We ran r2SCAN+rVV10 on MnRh₃Sb₄ (space group #194) and found that its average volume per atom is 20 Å³/atom.

When Fe2Ga2Te5 (space group Cmcm) is calculated with r2SCAN+rVV10, the average volume per atom is 27 Å³/atom.

We ran r2SCAN meta-GGA on Ti₂NiB₃ (space group #63) and found that its average volume per atom is 9 Å³/atom.

We ran r2SCAN meta-GGA on TiTa3N6 (space group P-6m2) and found that its average volume per atom is 14 Å³/atom.

When CaMn₂GeN₄ (space group #14) is calculated with r2SCAN+U, the average volume per atom is 12 Å³/atom.

We ran r2SCAN+rVV10 on tetragonal cuprous sulfide and found that its average volume per atom is 14 Å³/atom. In the lab, it shows a volume of 15.02 Å³/atom (diffraction).

When CsPbVSe₄ (space group #198) (nonmagnetic calculation) is calculated with r2SCAN+rVV10, the average volume per atom is 33 Å³/atom.

We ran r2SCAN meta-GGA on RaSnWO6 (space group P21/c) and found that its average volume per atom is 15 Å³/atom.

When Au₂RuO₅ (space group #14) is calculated with r2SCAN+rVV10, the average volume per atom is 12 Å³/atom.

We ran HSE06 hybrid DFT on Sr₂NbMoO₆ (space group #87) and found that its average volume per atom is 13 Å³/atom.

When NbO(SeO₃)F (space group #29) is calculated with r2SCAN+rVV10, the average volume per atom is 14 Å³/atom.

When Nd₂Tb₄O₈(O₂) (space group #12) is calculated with r2SCAN meta-GGA, the average volume per atom is 14 Å³/atom.

When Fe₂Rh₃Si (space group #164) is calculated with r2SCAN meta-GGA, the average volume per atom is 13 Å³/atom.

We ran r2SCAN meta-GGA on TbPtIn (space group P-62m) and found that its average volume per atom is 22 Å³/atom.

When Cs₂MgTe₂ (space group #115) is calculated with r2SCAN+rVV10, the average volume per atom is 41 Å³/atom.

When Ag₂CuF₆ (space group #48) is calculated with r2SCAN meta-GGA, the average volume per atom is 14 Å³/atom.

We ran r2SCAN meta-GGA on LuYMgSnO6 (space group R3) and found that its average volume per atom is 12 Å³/atom.

When Bi2WO7 (space group Fmm2) is calculated with r2SCAN+rVV10, the average volume per atom is 14 Å³/atom.

When Pd₃B (space group #182) is calculated with r2SCAN meta-GGA, the average volume per atom is 13 Å³/atom. Experimentally, Pd3B (Pnma) has a volume of 12.49 Å³/atom (diffraction).

When TbInSb₂ (space group #123) is calculated with r2SCAN+rVV10, the average volume per atom is 29 Å³/atom.

We ran r2SCAN+rVV10 on Ru2WO7 (space group P21) and found that its average volume per atom is 11 Å³/atom.

We ran r2SCAN meta-GGA on Ca₅VP₄ (space group #166) and found that its average volume per atom is 29 Å³/atom.

When Mo₃PN₄ (space group #160) is calculated with r2SCAN+rVV10, the average volume per atom is 10 Å³/atom.

When Ge₃Ir₂Te₃ (space group #148) is calculated with r2SCAN+rVV10, the average volume per atom is 23 Å³/atom.

When bcc chromium metal is calculated with r2SCAN meta-GGA, the average volume per atom is 13 Å³/atom. Measurements on it find a volume of 11.99 Å³/atom (diffraction).

When ZnScO₂ (space group #143) is calculated with r2SCAN meta-GGA, the average volume per atom is 12 Å³/atom.

When SrNb (space group P21/c) is calculated with r2SCAN meta-GGA, the average volume per atom is 36 Å³/atom.

When AgGeSiTe₄ (space group #5) (nonmagnetic calculation) is calculated with r2SCAN+rVV10, the average volume per atom is 30 Å³/atom.

When Zn3FeO4 (space group P21) is calculated with r2SCAN+U, the average volume per atom is 12 Å³/atom.

We ran r2SCAN meta-GGA on Ga2Si2O7 (space group P-1) and found that its average volume per atom is 11 Å³/atom.

When MnGa₃O₆ (space group #73) is calculated with r2SCAN+U, the average volume per atom is 10 Å³/atom.

We ran r2SCAN meta-GGA on ZrTa2Zn (space group P4mm) and found that its average volume per atom is 18 Å³/atom.